DFT results

Task: estimate the PBE+U result for MgCu2CrF7 (Imma).
Answer: net magnetization 0.27 Bohr magnetons per atom

Q: What does PBEsol+U give for MnNiCl4 (Cmmm) (strained +2.25% in shear between [001] and [010])?
A: The net magnetization is 0.50 Bohr magnetons per atom.

Q: What does DFT (r2SCAN) give for TiCr3N4 (Pm-3m) (remark: not the ground state)?
A: The net magnetization is 1.05 Bohr magnetons per atom.

Task: estimate the vdW-DF-C09 result for bismuth manganese trioxide (R3c) (keeping the BiNiO3 lattice).
Answer: net magnetization 0.74 Bohr magnetons per atom
Experiment gives unstrained BiMnO3 (monoclinic perovskite, C2/c) a saturation moment per atom of 0.72 μB.

Task: estimate the WC result for NiFe (C2/m).
Answer: net magnetization 1.62 Bohr magnetons per atom
Experiment gives Fe0.5Ni0.5 (alloy, Fm-3m) a saturation moment per atom of 1.65 μB (magnetisation).

Task: estimate the r2SCAN+rVV10 result for Hf2ZrVSe8 (P-3m1).
Answer: net magnetization 0.09 Bohr magnetons per atom

Task: estimate the DFT (r2SCAN) result for Ba3TiCr2O9 (P6_3/mmc).
Answer: net magnetization 0.00 Bohr magnetons per atom

Q: What does DFT (PBEsol) give for MnP-type iron(III) phosphide (Pnma) ((010) biaxial strain, ε = +2%)?
A: The net magnetization is 0.00 Bohr magnetons per atom.

Q: What does DFT (r2SCAN) give for Ca4Cr6ReO16 (C2)?
A: The net magnetization is 0.04 Bohr magnetons per atom.

Task: estimate the DFT (PBEsol) result for NiZn5O6 (P3m1) ((0001) biaxial strain, ε = -1%) (remark: doubtful).
Answer: net magnetization 0.17 Bohr magnetons per atom

Task: estimate the DFT (PBEsol) result for TaNi (Pm-3m) (keeping the TaRu lattice).
Answer: net magnetization 0.00 Bohr magnetons per atom

Task: estimate the PBE+U result for BeGd2Ge3 (Fmmm).
Answer: net magnetization 0.00 Bohr magnetons per atom

Task: estimate the HSEsol result for Co3GeSnS2 (R-3m) ((0001) biaxial strain, ε = -1.5%).
Answer: net magnetization 0.14 Bohr magnetons per atom

Q: What does BLYP give for wüstite (iron monoxide) (initial structure: R-3m)?
A: The net magnetization is 2.00 Bohr magnetons per atom.

Task: estimate the DFT (PBEsol) result for CoFeNi2 (Pmmm) (remark: not the ground state).
Answer: net magnetization 0.00 Bohr magnetons per atom

Q: What does DFT (LDA) give for a nanosheet of VZrSe4 (strained +1.2% along both in-plane axes)?
A: The net magnetization is 0.18 Bohr magnetons per atom.

Task: estimate the DFT (PBEsol) result for Na4RuIrO6 (C2).
Answer: net magnetization 0.25 Bohr magnetons per atom

Task: estimate the DFT (PBE) result for BaFe4Sb12 (Im-3).
Answer: net magnetization 0.10 Bohr magnetons per atom

Task: estimate the AM05 result for IrCo3 (Pm-3m) (keeping the TaCo3 lattice).
Answer: net magnetization 1.10 Bohr magnetons per atom

Q: What does DFT (r2SCAN) give for HfVN2 (P4/mmm) (remark: doubtful)?
A: The net magnetization is 0.51 Bohr magnetons per atom.

Q: What does DFT (r2SCAN) give for elemental iron (Im-3m) (b.c.c. input cell)?
A: The net magnetization is 2.58 Bohr magnetons per atom.
As measured, it has a saturation moment per atom of 2.22 μB (bulk).

Q: What does DFT (PBEsol) give for Mn2FePtNi4 (Pmm2) ((010) biaxial strain, ε = +1.5%)?
A: The net magnetization is 1.27 Bohr magnetons per atom.

Task: estimate the DFT (PBE) result for Cd3Fe2As3P7 (R3m).
Answer: net magnetization 0.39 Bohr magnetons per atom

Q: What does DFT (PBEsol) give for spinel copper(II) gallate?
A: The net magnetization is 0.14 Bohr magnetons per atom.

Task: estimate the DFT (PBEsol) result for VHf2NbO8 (I-4) (keeping the AlHf2NbO8 lattice).
Answer: net magnetization 0.17 Bohr magnetons per atom

Task: estimate the DFT (PBEsol) result for TiVO4 (Pmc2_1).
Answer: net magnetization 0.17 Bohr magnetons per atom

Task: estimate the DFT (r2SCAN) result for inverse spinel FeGa2O4 (Imma).
Answer: net magnetization 0.00 Bohr magnetons per atom

Task: estimate the r2SCAN+rVV10 result for BaMnSb2 (I4/mmm) (remark: not the ground state).
Answer: net magnetization 1.18 Bohr magnetons per atom

Task: estimate the PBE+U result for Sr3MgNi4O8 (Pmmm).
Answer: net magnetization 0.00 Bohr magnetons per atom

Task: estimate the PBE+U result for Na2Fe2B2O7 (P-31c).
Answer: net magnetization 0.00 Bohr magnetons per atom

Q: What does DFT (LDA) give for CdCl2-type CoCl2 (R-3m) (+1.6% uniaxial strain along [11-20])?
A: The net magnetization is 1.00 Bohr magnetons per atom.

Task: estimate the DFT (PBE) result for LaCeCu2Sn2 (P-3m1) ((11-20) biaxial strain, ε = -1.5%).
Answer: net magnetization 0.15 Bohr magnetons per atom